{"formula": "InSb-I", "case": "Sc dopant on an In site (Sc_In), substituted fraction x = 1/16", "xc": "r2SCAN", "length of lattice vector a [Å]": 6.557, "doped-site bond distance d_avg, averaged over the 4 nearest neighbours [Å]": 2.841, "lattice volume change on a per-atom basis [%]": 0.000}
{"formula": "Y3Pd2Si3", "sg": "P21/m", "xc": "r2SCAN", "length of lattice vector a [Å]": 4.256, "b [Å]": 14.19, "unit-cell parameter c [Å]": 5.622}
{"formula": "Sn3CuAu2", "sg": "Cmcm, #63", "xc": "r2SCAN", "length of lattice vector a [Å]": 4.232, "b [Å]": 22.48, "unit-cell parameter c [Å]": 5.456}
{"formula": "Ni4RuSi10", "sg": "C2/m, #12", "xc": "r2SCAN", "length of lattice vector a [Å]": 6.615, "b [Å]": 3.825, "unit-cell parameter c [Å]": 15.96}
{"formula": "AlIn5Sb6", "sg": "P-4m2, #115", "case": "As dopant on a Sb site (As_Sb) (site 2 of 3), substituted fraction x = 1/24", "xc": "HSE06", "length of lattice vector a [Å]": 4.595, "unit-cell parameter c [Å]": 19.18, "doped-site bond distance d_avg, averaged over the 4 nearest neighbours [Å]": 2.630, "lattice volume change on a per-atom basis [%]": -0.914}
{"formula": "Pd9Ti2Ge", "sg": "P4/mmm, #123", "xc": "r2SCAN", "length of lattice vector a [Å]": 3.892, "unit-cell parameter c [Å]": 11.70}
{"formula": "Al2Ga5As5Sb2", "sg": "P1, #1", "xc": "r2SCAN", "length of lattice vector a [Å]": 4.110, "b [Å]": 9.179, "unit-cell parameter c [Å]": 10.05}
{"formula": "Au2MgF8", "sg": "C2/m, #12", "case": "O dopant on a F site (O_F) (site 1 of 3), substituted fraction x = 1/24", "xc": "HSE06+D3", "length of lattice vector a [Å]": 8.937, "b [Å]": 6.474, "unit-cell parameter c [Å]": 5.459, "doped-site bond distance d_avg, averaged over the 2 nearest neighbours [Å]": 1.990, "lattice volume change on a per-atom basis [%]": 0.238}
{"formula": "orthorhombic NbKO3", "case": "Hf dopant on a K site (Hf_K), Hf doping level: 25%", "xc": "r2SCAN", "length of lattice vector a [Å]": 3.969, "b [Å]": 5.627, "unit-cell parameter c [Å]": 5.628, "doped-site bond distance d_avg, averaged over the 12 nearest neighbours [Å]": 2.567, "lattice volume change on a per-atom basis [%]": -3.424}
{"formula": "RuPS", "sg": "P21/c", "case": "Se substituting for S, 1 in 12", "xc": "HSE06", "length of lattice vector a [Å]": 5.711, "b [Å]": 5.758, "unit-cell parameter c [Å]": 5.784, "doped-site bond distance d_avg, averaged over the 4 nearest neighbours [Å]": 2.352, "lattice volume change on a per-atom basis [%]": 0.772}
{"formula": "TaRb2SBr5", "sg": "I4mm, #107", "xc": "r2SCAN", "length of lattice vector a [Å]": 7.379, "unit-cell parameter c [Å]": 10.82, "mass per unit volume [g/cc]": 4.417, "average nearest-neighbor distance [Å]": 2.759, "average distance between Rb and its 12 nearest neighbours [Å]": 3.737}
{"formula": "InLa4Te3", "sg": "I4/mmm, #139", "xc": "r2SCAN", "length of lattice vector a [Å]": 6.518, "unit-cell parameter c [Å]": 13.08}
{"formula": "GeTe2", "sg": "I-42d, #122", "xc": "PBEsol", "length of lattice vector a [Å]": 5.832, "unit-cell parameter c [Å]": 11.19, "mass per unit volume [g/cc]": 5.720, "average nearest-neighbor distance [Å]": 2.611, "shortest nearest-neighbor distance [Å]": 2.611}
{"formula": "ZnPd6Ta", "sg": "P4/mmm, #123", "xc": "r2SCAN", "length of lattice vector a [Å]": 3.917, "unit-cell parameter c [Å]": 7.763, "mass per unit volume [g/cc]": 12.34, "average nearest-neighbor distance [Å]": 2.746, "average distance between Ta and its 12 nearest neighbours [Å]": 2.749}
{"formula": "Ca5SrS6", "sg": "C2/m, #12", "xc": "r2SCAN", "length of lattice vector a [Å]": 7.052, "b [Å]": 12.21, "unit-cell parameter c [Å]": 7.050}
{"formula": "GaCo2Ir2Mn2Si", "sg": "P-4m2, #115", "xc": "r2SCAN", "length of lattice vector a [Å]": 4.135, "unit-cell parameter c [Å]": 5.889}
{"formula": "GaInSb2", "sg": "P3m1, #156", "case": "Zn dopant on an In site (Zn_In), substituted fraction x = 1/9", "xc": "r2SCAN", "length of lattice vector a [Å]": 4.445, "unit-cell parameter c [Å]": 7.359, "doped-site bond distance d_avg, averaged over the 4 nearest neighbours [Å]": 2.624, "lattice volume change on a per-atom basis [%]": -1.874}
{"formula": "Au6CaGe2", "sg": "P4/mmm, #123", "case": "Pd dopant on an Au site (Pd_Au) (12-fold site), substituted fraction x = 1/24", "xc": "r2SCAN", "length of lattice vector a [Å]": 4.450, "unit-cell parameter c [Å]": 8.671, "doped-site bond distance d_avg, averaged over the 12 nearest neighbours [Å]": 2.954, "lattice volume change on a per-atom basis [%]": -0.640}
{"formula": "In5AlP3Sb3", "sg": "Cm", "xc": "r2SCAN", "length of lattice vector a [Å]": 14.42, "b [Å]": 4.364, "unit-cell parameter c [Å]": 12.32}
{"formula": "SrMgCu10", "sg": "Pmmm", "case": "Ag substituting for Cu (site 4 of 5), 1 in 40", "xc": "r2SCAN", "length of lattice vector a [Å]": 4.047, "b [Å]": 5.021, "unit-cell parameter c [Å]": 8.705, "doped-site bond distance d_avg, averaged over the 11 nearest neighbours [Å]": 2.738, "lattice volume change on a per-atom basis [%]": 1.024}
{"formula": "AlHgSCl", "sg": "P3m1, #156", "case": "Ag dopant on a Hg site (Ag_Hg), substituted fraction x = 1/9", "xc": "r2SCAN+D3(BJ)", "length of lattice vector a [Å]": 3.599, "unit-cell parameter c [Å]": 9.318, "lattice volume change on a per-atom basis [%]": 0.906}
{"formula": "Ga2Pd4ScMg", "sg": "P4/mmm, #123", "case": "Ag dopant on a Pd site (Ag_Pd), substituted fraction x = 1/16", "xc": "r2SCAN", "length of lattice vector a [Å]": 4.472, "unit-cell parameter c [Å]": 6.214, "doped-site bond distance d_avg, averaged over the 14 nearest neighbours [Å]": 2.931, "lattice volume change on a per-atom basis [%]": 0.700}
{"formula": "GaFe6Si", "sg": "P4/mmm, #123", "case": "In dopant on a Ga site (In_Ga), substituted fraction x = 1/4", "xc": "PBEsol", "length of lattice vector a [Å]": 3.972, "unit-cell parameter c [Å]": 5.665, "doped-site bond distance d_avg, averaged over the 8 nearest neighbours [Å]": 2.540, "lattice volume change on a per-atom basis [%]": 1.845}
{"formula": "Hf2Ta2Se7Te", "sg": "Pm", "xc": "r2SCAN+D3(BJ)", "length of lattice vector a [Å]": 6.312, "b [Å]": 3.640, "unit-cell parameter c [Å]": 12.68}
{"formula": "Rh4Sc5La", "sg": "P4/mmm, #123", "xc": "r2SCAN", "length of lattice vector a [Å]": 3.228, "unit-cell parameter c [Å]": 18.41}
{"formula": "orthorhombic SiP2", "sg": "Pnma, #62", "case": "O dopant on a P site (O_P) (site 1 of 4), substituted fraction x = 1/32", "xc": "r2SCAN+D3(BJ)", "length of lattice vector a [Å]": 10.02, "b [Å]": 3.415, "unit-cell parameter c [Å]": 13.94, "doped-site bond distance d_avg, averaged over the 3 nearest neighbours [Å]": 1.865, "lattice volume change on a per-atom basis [%]": -2.097}
{"formula": "CuKH2", "sg": "C2/m, #12", "xc": "PBEsol", "length of lattice vector a [Å]": 11.05, "b [Å]": 4.617, "unit-cell parameter c [Å]": 5.607, "mass per unit volume [g/cc]": 2.810, "average nearest-neighbor distance [Å]": 1.979, "lattice parameter β (conventional cell) [deg]": 120.2}
{"formula": "Co2PtNi3", "sg": "C2/m", "xc": "PBEsol", "length of lattice vector a [Å]": 8.715, "b [Å]": 5.032, "unit-cell parameter c [Å]": 6.828}
{"formula": "AgIn5Te8", "sg": "P-42m", "case": "Se substituting for Te (next to 1 Ag and 2 In), 1 in 16", "xc": "r2SCAN", "length of lattice vector a [Å]": 6.256, "unit-cell parameter c [Å]": 12.73, "doped-site bond distance d_avg, averaged over the 3 nearest neighbours [Å]": 2.635, "lattice volume change on a per-atom basis [%]": -1.200}
{"formula": "NiPd2Sc", "sg": "P4/mmm, #123", "case": "Cu dopant on a Ni site (Cu_Ni), Cu doping level: 12.5%", "xc": "PBEsol", "length of lattice vector a [Å]": 3.901, "unit-cell parameter c [Å]": 3.775, "doped-site bond distance d_avg, averaged over the 12 nearest neighbours [Å]": 2.741, "lattice volume change on a per-atom basis [%]": 0.216}
{"formula": "SnGa6AgCa2", "sg": "P-4m2, #115", "xc": "PBEsol", "length of lattice vector a [Å]": 4.322, "unit-cell parameter c [Å]": 10.96}
{"formula": "Rh2O3", "sg": "Pbcn, #60", "xc": "HSE06", "length of lattice vector a [Å]": 7.222, "b [Å]": 5.146, "unit-cell parameter c [Å]": 5.367, "mass per unit volume [g/cc]": 8.452, "average nearest-neighbor distance [Å]": 1.992, "shortest nearest-neighbor distance [Å]": 1.976, "experiment": "a = 7.243, b = 5.169, c = 5.381 Å (diffraction, on the paper's own axes), density = 8.28 g/cm³ (high-pressure orthorhombic, directly measured density)"}